Ru4GeSi3 in R3 by PBEsol → a 6.656 Å, cell parameter along the c axis 8.253 Å, D_calc 8.828 g cm⁻³, nearest-neighbor distance averaged over all atoms 2.395 Å, shortest Si–neighbor distance in the first coordination shell 2.386 Å, maximum first-shell Si–neighbour separation r_max 2.967 Å
MgMnSeTe in Pmm2 by r²SCAN → a 4.329 Å, lattice parameter b 4.359 Å, cell parameter along the c axis 6.126 Å, D_calc 4.107 g cm⁻³, nearest-neighbor distance averaged over all atoms 2.610 Å
Ga6SbBi5 in Cm by PBEsol → a 14.74 Å, lattice parameter b 4.456 Å, cell parameter along the c axis 12.57 Å, D_calc 7.050 g cm⁻³, nearest-neighbor distance averaged over all atoms 2.709 Å, interaxial angle β in the conventional cell 115.2 deg
WReTe4 in P-6m2, at 4 GPa by rev-vdW-DF2 → a 3.495 Å, cell parameter along the c axis 13.31 Å, D_calc 10.38 g cm⁻³, nearest-neighbor distance averaged over all atoms 2.704 Å, average W-site bond length (6 nearest neighbors) 2.721 Å
ZrHf4N5 in Immm, (001) biaxial strain, ε = +0.5% by r²SCAN → a 3.215 Å, lattice parameter b 4.550 Å, cell parameter along the c axis 15.96 Å, D_calc 12.45 g cm⁻³, nearest-neighbor distance averaged over all atoms 2.247 Å, shortest Hf–neighbor distance in the first coordination shell 2.223 Å
Pt2Gd3CaSi6 in P6/mmm by PBE+U → a 9.438 Å, cell parameter along the c axis 4.182 Å
Mn2SeTe in P-6m2, +0.5% biaxial strain in the (11-20) plane by PBE → a 3.931 Å, cell parameter along the c axis 6.370 Å, D_calc 6.192 g cm⁻³, nearest-neighbor distance averaged over all atoms 2.733 Å, shortest Te–neighbor distance in the first coordination shell 2.832 Å, maximum first-shell Te–neighbour separation r_max 2.840 Å
Y2ScInN4 in Cm by PBE → a 11.15 Å, lattice parameter b 3.380 Å, cell parameter along the c axis 5.839 Å, D_calc 6.021 g cm⁻³, nearest-neighbor distance averaged over all atoms 2.321 Å, interaxial angle β in the conventional cell 99.24 deg
VTi6SiC4 in P-6m2 by PBEsol → a 3.012 Å, cell parameter along the c axis 18.15 Å, D_calc 4.824 g cm⁻³, nearest-neighbor distance averaged over all atoms 2.199 Å, shortest V–neighbor distance in the first coordination shell 2.833 Å, maximum first-shell V–neighbour separation r_max 3.012 Å
pyrochlore yttrium hafnate by PBEsol → a 10.39 Å, D_calc 7.668 g cm⁻³, nearest-neighbor distance averaged over all atoms 2.108 Å, shortest O–neighbor distance in the first coordination shell 2.055 Å, maximum first-shell O–neighbour separation r_max 2.249 Å
manganese selenide in I-4m2, (110) biaxial strain, ε = -2% by LDA → a 3.996 Å, cell parameter along the c axis 5.330 Å, D_calc 5.231 g cm⁻³, nearest-neighbor distance averaged over all atoms 2.402 Å, shortest Se–neighbor distance in the first coordination shell 2.402 Å, maximum first-shell Se–neighbour separation r_max 2.402 Å [expt.: unstrained MnSe (cubic, Fm-3m): density 5.45 g/cm³ (298 K)]
stannite copper cadmium germanium selenide by r²SCAN → a 5.778 Å, cell parameter along the c axis 11.08 Å, D_calc 5.638 g cm⁻³, nearest-neighbor distance averaged over all atoms 2.440 Å, shortest Se–neighbor distance in the first coordination shell 2.407 Å, maximum first-shell Se–neighbour separation r_max 2.666 Å [expt.: a = 5.747, c = 11.051 Å (powder X-ray diffraction), density 5.45 g/cm³ (α, stannite type)]